Computed values

Q: What does PBE give for rock-salt lead selenide in #225 (6 GPa)?
A: The longitudinal wave velocity of the polycrystalline aggregate is 3.624 km/s, the speed of sound (shear waves, polycrystal) is 1.930 km/s and the θD^el is 213.8 K.
Experimentally, PbSe (Fm-3m) at ambient pressure has a transverse speed of sound of 1750 m/s (300 K, ultrasonic pulse-echo) and a Debye temperature of 156 K (0 K). Experimentally, PbSe (NaCl type, Fm-3m) at ambient pressure has a longitudinal speed of sound of 3220 m/s.

Task: estimate the LDA result for CsCl-type CsI in Pm-3m.
Answer: longitudinal wave velocity of the polycrystalline aggregate 2.453 km/s, speed of sound (shear waves, polycrystal) 1.412 km/s and θD^el 133.7 K
When CsI (Pm-3m) is measured, the longitudinal speed of sound is 2.225 km/s (CsCl type, 286 K, Hill average from single-crystal constants, ultrasonic pulse), the transverse speed of sound is 1.267 km/s (CsCl structure, polycrystal, derived from elastic constants and density, VRH average) and the Debye temperature is 128 K (CsCl structure, calorimetric, near 0 K, low-temperature specific heat).

Q: What does PET-OMAD-S (machine-learned potential) give for antifluorite magnesium stannide (1 GPa)?
A: The longitudinal wave velocity of the polycrystalline aggregate is 4.534 km/s, the speed of sound (shear waves, polycrystal) is 2.463 km/s and the θD^el is 280.0 K.
In the lab, Mg2Sn (Fm-3m) at ambient pressure shows a Debye temperature of 340 K (from elastic constants, from measured elastic constants).

Q: What does PBEsol give for tiemannite (mercury selenide)?
A: The longitudinal wave velocity of the polycrystalline aggregate is 2.965 km/s, the speed of sound (shear waves, polycrystal) is 1.327 km/s and the θD^el is 145.2 K.
Measurements on HgSe (F-43m) find a Debye temperature of 151 K.

Task: estimate the PET-OMAD-S (machine-learned potential) result for zinc-blende gallium arsenide in #216 (8 GPa).
Answer: longitudinal wave velocity of the polycrystalline aggregate 5.129 km/s, speed of sound (shear waves, polycrystal) 2.586 km/s and θD^el 315.0 K
Experiment gives GaAs (F-43m) at ambient pressure a longitudinal speed of sound of 5150 m/s and a transverse speed of sound of 3.35 km/s (single crystal, 300 K, piezoelectrically active shear mode). Experiment gives GaAs (cubic, F-43m) at ambient pressure a Debye temperature of 344 K.

Task: estimate the PBEsol result for MgHgS2 in P-4m2 (-2% uniaxial strain along [001]).
Answer: longitudinal wave velocity of the polycrystalline aggregate 3.989 km/s, speed of sound (shear waves, polycrystal) 1.796 km/s and θD^el 209.7 K

Task: estimate the PBEsol result for La3YS4 in Pm-3m.
Answer: longitudinal wave velocity of the polycrystalline aggregate 5.214 km/s, speed of sound (shear waves, polycrystal) 2.821 km/s and θD^el 327.2 K

Task: estimate the PBEsol result for GeC7 in #215.
Answer: longitudinal wave velocity of the polycrystalline aggregate 12.89 km/s, speed of sound (shear waves, polycrystal) 8.360 km/s and θD^el 1422 K

Q: What does PET-OMAD-S (machine-learned potential) give for Ga4P3N in #215?
A: The longitudinal wave velocity of the polycrystalline aggregate is 6.103 km/s, the speed of sound (shear waves, polycrystal) is 3.499 km/s and the θD^el is 444.9 K.

Q: What does PET-OMAD-S (machine-learned potential) give for CsCl-type CaHg?
A: The longitudinal wave velocity of the polycrystalline aggregate is 2.968 km/s, the speed of sound (shear waves, polycrystal) is 1.687 km/s and the θD^el is 189.1 K.

Task: estimate the PBEsol result for InAlN2 in #156 (-1.2% isotropic strain within the (10-10) plane).
Answer: longitudinal wave velocity of the polycrystalline aggregate 7.005 km/s, speed of sound (shear waves, polycrystal) 3.670 km/s and θD^el 523.4 K

Q: What does PET-OMAD-S (machine-learned potential) give for rock-salt sodium chloride (2 GPa)?
A: The longitudinal wave velocity of the polycrystalline aggregate is 5.039 km/s, the speed of sound (shear waves, polycrystal) is 2.786 km/s and the θD^el is 337.0 K.
Experimentally, NaCl (Fm-3m) at ambient pressure has a Debye temperature of 320 K (near absolute zero). Experimentally, NaCl (halite, Fm-3m) at ambient pressure has a transverse speed of sound of 2.58 km/s. Experimentally, NaCl (rock salt, Fm-3m) at ambient pressure has a longitudinal speed of sound of 4.547 km/s (300 K, Hill average of measured single-crystal constants, ultrasonic pulse).

Task: estimate the PET-OMAD-S (machine-learned potential) result for SiGe7 in #215.
Answer: longitudinal wave velocity of the polycrystalline aggregate 4.942 km/s, speed of sound (shear waves, polycrystal) 2.863 km/s and θD^el 335.7 K

Task: estimate the PBEsol result for rock-salt strontium selenide in #225 (+6.75% [001]/[110] shear strain).
Answer: longitudinal wave velocity of the polycrystalline aggregate 4.250 km/s, speed of sound (shear waves, polycrystal) 2.495 km/s and θD^el 265.9 K

Task: estimate the PET-OMAD-S (machine-learned potential) result for LuZnSn in #216.
Answer: longitudinal wave velocity of the polycrystalline aggregate 3.090 km/s, speed of sound (shear waves, polycrystal) 1.326 km/s and θD^el 158.2 K

Q: What does PET-MAD-S 1.6 (machine-learned potential) give for La3ScN in Pm-3m?
A: The longitudinal wave velocity of the polycrystalline aggregate is 3.660 km/s, the speed of sound (shear waves, polycrystal) is 1.972 km/s and the θD^el is 218.2 K.

Task: estimate the MACE-MPA-0 (machine-learned potential) result for TaWNbRu in #216.
Answer: longitudinal wave velocity of the polycrystalline aggregate 5.796 km/s, speed of sound (shear waves, polycrystal) 2.807 km/s and θD^el 369.9 K

Task: estimate the PBEsol result for La4P3Te in Pm-3m.
Answer: longitudinal wave velocity of the polycrystalline aggregate 4.817 km/s, speed of sound (shear waves, polycrystal) 2.740 km/s and θD^el 297.8 K

Task: estimate the PET-OMat-S (machine-learned potential) result for HfNiGe in #216.
Answer: longitudinal wave velocity of the polycrystalline aggregate 4.974 km/s, speed of sound (shear waves, polycrystal) 2.867 km/s and θD^el 371.2 K

Q: What does PBEsol give for B3 aluminum antimonide (+1.5% isotropic strain within the (110) plane)?
A: The longitudinal wave velocity of the polycrystalline aggregate is 4.590 km/s, the speed of sound (shear waves, polycrystal) is 2.640 km/s and the θD^el is 281.7 K.
Experiment gives unstrained AlSb (F-43m) a longitudinal speed of sound of 4.91 km/s, a transverse speed of sound of 2.84 km/s and a Debye temperature of 292 K (referred to 0 K).

Q: What does PET-OMAD-S (machine-learned potential) give for MgPdBi in #216?
A: The longitudinal wave velocity of the polycrystalline aggregate is 3.554 km/s, the speed of sound (shear waves, polycrystal) is 1.695 km/s and the θD^el is 202.5 K.

Q: What does PBEsol give for ScTiN2 in #123?
A: The longitudinal wave velocity of the polycrystalline aggregate is 10.14 km/s, the speed of sound (shear waves, polycrystal) is 6.224 km/s and the θD^el is 944.5 K.

Task: estimate the PBEsol result for GaAl3N4 in #121 (-4.5% isotropic strain within the (100) plane).
Answer: longitudinal wave velocity of the polycrystalline aggregate 9.438 km/s, speed of sound (shear waves, polycrystal) 4.971 km/s and θD^el 763.2 K

Q: What does PBEsol give for ZrTiN2 in P4/mmm?
A: The longitudinal wave velocity of the polycrystalline aggregate is 8.848 km/s, the speed of sound (shear waves, polycrystal) is 5.168 km/s and the θD^el is 774.2 K.

Task: estimate the PBEsol result for alpha-calcium.
Answer: longitudinal wave velocity of the polycrystalline aggregate 4.215 km/s, speed of sound (shear waves, polycrystal) 2.253 km/s and θD^el 218.0 K
Experiment gives it a longitudinal speed of sound of 4180 m/s (fcc (A1), 348 K), a transverse speed of sound of 2210 m/s (α (Cu type, fcc)) and a Debye temperature of 226 K (calorimetric, fit of Debye model to heat capacity).

Q: What does PBEsol give for wurtzite AlN in P63mc (+2% biaxial strain in the (0001) plane)?
A: The longitudinal wave velocity of the polycrystalline aggregate is 10.26 km/s, the speed of sound (shear waves, polycrystal) is 6.062 km/s and the θD^el is 906.3 K.
In the lab, unstrained AlN (P63mc) shows a longitudinal speed of sound of 11 km/s. In the lab, unstrained AlN (wurtzite, P63mc) shows a transverse speed of sound of 6333 m/s and a Debye temperature of 1150 K.

Q: What does PET-OMAD-S (machine-learned potential) give for zinc-blende ZnS in F-43m?
A: The longitudinal wave velocity of the polycrystalline aggregate is 5.342 km/s, the speed of sound (shear waves, polycrystal) is 2.812 km/s and the θD^el is 349.5 K.
Experiment gives ZnS (F-43m) a longitudinal speed of sound of 5.398 km/s (295 K, Voigt-Reuss-Hill average of measured elastic constants), a transverse speed of sound of 2.56 km/s (sphalerite) and a Debye temperature of 300 K (zincblende, 300 K).

Q: What does PBEsol give for L12 PtAu3 in Pm-3m?
A: The longitudinal wave velocity of the polycrystalline aggregate is 3.438 km/s, the speed of sound (shear waves, polycrystal) is 1.137 km/s and the θD^el is 151.4 K.

Task: estimate the PET-OMAD-S (machine-learned potential) result for rock-salt calcium oxide in #225.
Answer: longitudinal wave velocity of the polycrystalline aggregate 7.839 km/s, speed of sound (shear waves, polycrystal) 4.705 km/s and θD^el 650.2 K
As measured, it has a longitudinal speed of sound of 7.933 km/s (rock salt, 273 K, Hill average of single-crystal constants, ultrasonic pulse), a transverse speed of sound of 4.88 km/s (rock salt, polycrystal) and a Debye temperature of 671 K (300 K, from elastic constants).

Q: What does PBEsol give for rock-salt barium telluride in #225?
A: The longitudinal wave velocity of the polycrystalline aggregate is 3.260 km/s, the speed of sound (shear waves, polycrystal) is 1.839 km/s and the θD^el is 175.5 K.

Q: What does PBEsol give for Sc3Rh2Au in #164?
A: The longitudinal wave velocity of the polycrystalline aggregate is 4.710 km/s, the speed of sound (shear waves, polycrystal) is 2.165 km/s and the θD^el is 281.6 K.

Task: estimate the PET-OMAD-S (machine-learned potential) result for cubic perovskite potassium tantalate.
Answer: longitudinal wave velocity of the polycrystalline aggregate 7.081 km/s, speed of sound (shear waves, polycrystal) 4.129 km/s and θD^el 585.0 K
Measurements on KTaO3 (Pm-3m) find a Debye temperature of 311 K (single crystal).